Calculated properties

compound; space group; system; functional; remark; highest zone-center phonon [cm-1]; expt.
BaGa4Si3; P4/mmm; -; PET-OMat-S (machine-learned potential); without LO-TO splitting; 327; -
Li₂InAlSeS₃; P1; +1.6% biaxial strain in the (001) plane, other dimensions held; r2SCAN meta-GGA; without LO-TO splitting; 421; -
rock-salt thallium bromide; Fm3̄m; -; r2SCAN meta-GGA; without LO-TO splitting; 56; TlBr (Pm-3m): zone-centre TO phonon 43 cm⁻¹ (infrared reflectivity oscillator fit)
Sr6Ag3AlSn2; C2; -1% uniaxial strain along [001]; SevenNet-0 (machine-learned potential); without LO-TO splitting; 211; -
CdCN₂ (cadmium cyanamide); R3̄m; +1.5% shear strain between [0001] and [11-20]; r2SCAN meta-GGA; without LO-TO splitting; 2075; -
Y₂S₂Se; Immm; -; DFT (PBEsol); without LO-TO splitting; 305; -
PdAgO₂; Pmmm; +2% biaxial strain in the (001) plane, other dimensions held; BEEF-vdW; without LO-TO splitting; 485; -
Al2Ga3BP6; Pmm2; -; GFN1-xTB (tight binding); without LO-TO splitting; 571; -
HgAsP; R3m; -; r2SCAN meta-GGA; without LO-TO splitting; 427; -
NbRh₂Al₃; P4/mmm; +1% biaxial strain in the (001) plane; r2SCAN meta-GGA; without LO-TO splitting; 395; -
LiGaSTe; Cc; -; DFT (PBEsol); without LO-TO splitting; 382; -
Mg4Cd2TeSe5; P1; +2% uniaxial strain along [001], other dimensions held; DFT (PBEsol); without LO-TO splitting; 283; -
rock-salt TiN; Fm-3m; +2% biaxial strain in the (111) plane; MEAM (force field); without LO-TO splitting; 525; -
PF5; P63/mmc; -; rVV10; without LO-TO splitting; 932; -
1T-palladium diselenide; P3̄m1; at 15 GPa; r2SCAN meta-GGA; without LO-TO splitting; 252; PdSe2 (orthorhombic puckered pentagonal layered, Pbca) at ambient pressure: highest zone-centre phonon 271.5 cm⁻¹ (300 K, Raman)
MgHgS₂; R3̄m; -; SevenNet-0 (machine-learned potential); without LO-TO splitting; 385; -
WCoIrRh; I-4m2; -; r2SCAN meta-GGA; without LO-TO splitting; 249; -
RbAg₃Te₂; P3̄m1; -; r2SCAN meta-GGA; without LO-TO splitting; 223; -
CdTe (cadmium telluride); -; -0.8% uniaxial strain along [110]; DFT-LDA; without LO-TO splitting; 152; unstrained CdTe (F-43m): highest zone-centre phonon 141 cm⁻¹ (Raman scattering)
β-zirconium monosilicide; -; +1% biaxial strain in the (010) plane; r2SCAN meta-GGA; without LO-TO splitting; 383; -
MoS3; Imma; +1% biaxial strain in the (001) plane; DFT (PBEsol); without LO-TO splitting; 462; -
Ca6ZrSe8; Fm-3m; -2.25% biaxial strain in the (001) plane, other dimensions held; PET-MAD-S 1.6 (machine-learned potential); without LO-TO splitting; 281; -
Ta₃AlC₂ MAX phase; -; +1.5% uniaxial strain along [1-100], other dimensions held; DFT (PBEsol); without LO-TO splitting; 694; -
Ga₄TeS₃; P3m1; -; vdW-DF2; without LO-TO splitting; 297; -